Computed values

Crystal, Space group, Theory, Remark, Volume [Å^3/atom], measured
Ga4Ir2Sc3, "C2/m, No. 12", DFT (PBEsol), -, 16.7, -
Ir8Mg, "I4/mmm, No. 139", SevenNet-0 (machine-learned potential), -, 14.9, -
TlAgI2, "I4/mcm, No. 140", PET-MAD-S 1.6 (machine-learned potential), -, 34.4, volume = 33.30 Å³/atom (diffraction)
BiSr4Te2Br, "I4/mmm, No. 139", r2SCAN+D3(BJ)-ATM, -, 36.9, -
ordered Sr0.5Ca0.5Ir2In2, "Cmmm, No. 65", DFT-LDA, -, 21.3, -
ZrHfN2O, "I4mm, No. 107", DFT (PBEsol), doubtful: it relaxed to a cell whose proportions differ from the given one's by over 8%, 17.3, -
Sn8PdAgNi4, "C2/m, No. 12", DFT (PBEsol), -, 19.1, -
AlFeCu2O4, "P-3m1, No. 164", DFT (r2SCAN), -, 10.6, -